DFT results

formula; space group; case; theory; remark; result; lab value
Sc2GeSe; P4/mmm; -; r²SCAN+rVV10; -; magnetic moment 0.0 μB per atom; -
AuZn2; I4/mmm; -; DFT-r2SCAN; -; E_form -0.2 eV/atom; -
gadolinium tantalum oxide (GdTa3O9); #11; -; DFT-r2SCAN; -; volume per atom 13 Å³ per atom; -
hafnium zirconium nitride (Hf2ZrN); #20; -; DFT-r2SCAN; -; E_form -1.0 eV/atom; -
H-type lanthanum pyrosilicate; #2; -; DFT-r2SCAN; -; volume per atom 13 Å³ per atom; volume 13.17 Å³/atom (diffraction)
Mg4TeSe2S; #115; -; r²SCANh; -; E_form -1.4 eV/atom; -
beryllium tin phosphide (BeSnP2); #122; -; HSE06+D3; -; theoretical VBM–CBM gap 1.6 eV; -
rhombohedral BiAlO3; R3c; -; r²SCAN, at 0 K, by one route; -; P_sp 93.0 μC/cm²; -
SrV4O9; P4/n; -; DFT-r2SCAN; -; "maximum local moment m_max 0.68 μ_B; magnetization 0.00 T; ferromagnetic stabilization energy relative to the lowest competing magnetic order -5 meV per magnetic atom"; -
Sr2NCl (strontium nitride chloride); #166; -; DFT-HSE06; -; theoretical E_g^dir 2.88 eV; -
In3VO6; R-3; -; r²SCAN+U; the magnetic order is undecided; "maximum local moment m_max 1.57 μ_B; magnetization 0.19 T; ferromagnetic stabilization energy relative to the lowest competing magnetic order 0.0 meV per magnetic atom"; -
Ni2Ge3O8; #12; temperature: 300, grain: 50, mass of: Ni, mass: 235.0; Boltzmann equation in r²SCAN+U, with Ni's mass set to 235; without scattering by spins; "lattice thermal conductivity along the b axis at 300 K (BTE, r2SCAN+U) with the atomic mass of one element modified 12.82 W/mK; κ_L along c at 300 K (r2SCAN+U BTE, modified mass for one element) 16.04 W/mK; orientation-averaged lattice thermal conductivity κ_lat with boundary scattering in 50 nm grains and a modified mass for one element (r²SCAN+U, BTE, T = 300 K) 5.18 W/mK"; -
magnesium molybdenum nitride (Mg3MoN4); #31; -; Boltzmann equation in r²SCAN; -; "wave-like tunneling fraction of the lattice thermal conductivity at 300 K from the Boltzmann transport equation with r2SCAN 1.00 %; κ_L,max/κ_L,min at 300 K (r2SCAN, BTE) 1.27; lattice thermal conductivity along the least conductive direction at 300 K (BTE, r2SCAN) 34.03 W/mK; mean ratio of phonon line width to phonon frequency at 300 K (DFT-BTE, r2SCAN) 0.70 %; average κ_L at 300 K (BTE, r2SCAN) 39.49 W/mK; average lattice thermal conductivity at 300 K for a grain size of 20 nm (r2SCAN) 8.53 W/mK"; -
Ca2Cu2Ga intermetallic; #71; -; DFT-r2SCAN; -; "r2SCAN square-wire resistivity ρ (w = 8 nm, T = 300 K, any SOC correction included) 16.7 μΩ cm; Drude relaxation time at 300 K (r2SCAN, with any spin-orbit correction) 12.7 fs; r2SCAN Ziman electron-phonon resistivity at 77 K, SOC-corrected where applicable 3.49 μΩ cm; r²SCAN intraband plasma frequency with spin-orbit coupling correction, if any 4.46 eV; (1/ρ)(dρ/dT) of the phonon-limited resistivity at 300 K in r2SCAN with any SOC correction 0.352 % per K; maximum-to-minimum directional resistivity ratio from r2SCAN with any spin-orbit coupling correction 4.44"; -
yttrium rhodium carbide (YRh3C); #221; -; DFT-r2SCAN; -; "ρ_calc 9.51 g/cc; energy above the convex hull of competing phases 8 meV/atom; E_coh 6.15 eV/atom; D(E_F) 0.09 per eV per atom"; -
Ag2GeS3; Cmc21; -; r²SCAN+rVV10; -; lowest phonon frequency among zone-center optical and cell-doubling modes (dispersion-corrected r2SCAN) 5 cm⁻¹; -
HfCuGa; P63/mmc; -; DFT-r2SCAN; -; volume per atom 16 Å³ per atom; -
TiMn2B4; Immm; -; DFT-r2SCAN; -; "ρ_calc 5.60 g/cc; energy above the convex hull of competing phases 30 meV/atom; E_coh 5.83 eV/atom; D(E_F) 0.26 per eV per atom"; -
Sn2Sb2Te4S; #164; -; the Bethe-Salpeter equation for an X-ray absorption spectrum (on r²SCAN's bands); -; BSE-calculated cross-section σ at the first peak of the sulfur K-edge NEXAFS spectrum 0.34 Mb; -
RbCuO; I4/mmm; -; HSE06 with spin-orbit coupling; -; "m*_DOS,e (n side) 0.72 m_0; theoretical E_g^dir − E_g 0.00 eV"; -
SrCa3O4; C2/m; -; r²SCAN+U; -; relative weight of four-phonon processes in the scattering of heat-conducting phonons at 300 K (r2SCAN+U Boltzmann transport) 7.1 %; -
rutile germanium oxide; #136; temperature: 300; Boltzmann equation in r²SCAN; -; "average lattice thermal conductivity at 300 K (r2SCAN) 46.8 W/mK; lattice thermal conductivity along the least conductive direction at 300 K (BTE, r2SCAN) 39.04 W/mK; κ_L,max/κ_L,min at 300 K (r2SCAN, BTE) 1.59; mean ratio of phonon line width to phonon frequency at 300 K (DFT-BTE, r2SCAN) 0.86 %; wave-like tunneling fraction of the lattice thermal conductivity at 300 K from the Boltzmann transport equation with r2SCAN 0.57 %"; GeO2 (P42/mnm): thermal conductivity 52.9 W/(m K) (film, 1100 nm, along c, 300 K, time-domain thermoreflectance)
gallium selenide (Ga2Se5); #87; wavelength: 248; DFT-HSE06; -; "refractive index n at 248 nm from the HSE06 band structure 2.08; Δn at 248 nm (HSE06 bands) 2.015"; -
Ba4LaO5; I4; (100) surface; DFT-r2SCAN; -; surface formation energy 0.5 J m⁻²; -
scheelite-type SrMoO4; I41/a; (101) surface; DFT-r2SCAN; -; surface formation energy 0.7 J m⁻²; -
CaMnO3 (calcium manganese oxide); #62; (100)-oriented surface; DFT-r2SCAN; -; surface formation energy 1.4 J m⁻²; -
tantalum boride (Ta3B2); #127; -; r²SCAN+rVV10; -; magnetic moment 0.0 μB per atom; -
Na5P3O10·6H2O; #2; -; r²SCAN+rVV10; -; E_form -1.8 eV/atom; formation enthalpy -1485.7 kcal/mol for Na5P3O10(H2O)6 (298 K)
O1-cobalt(IV) oxide; #164; -; Boltzmann equation in r²SCAN+U+rVV10; -; "relative contribution of phonon coherences to the lattice thermal conductivity at 300 K (BTE, r2SCAN+U) 0.06 %; average frequency-normalised phonon broadening at 300 K from r2SCAN+U Boltzmann transport calculations 0.30 %"; -
yttrium indium nitride (Y7In3N2); #139; -; DFT-PBEsol; -; theoretical VBM–CBM gap 0.0 eV; -
Mo3B; Cmcm; (041) surface; DFT-r2SCAN; -; surface formation energy 2.9 J m⁻²; -
PtSnSe; P213; -; DFT-HSE06; -; theoretical VBM–CBM gap 0.8 eV; -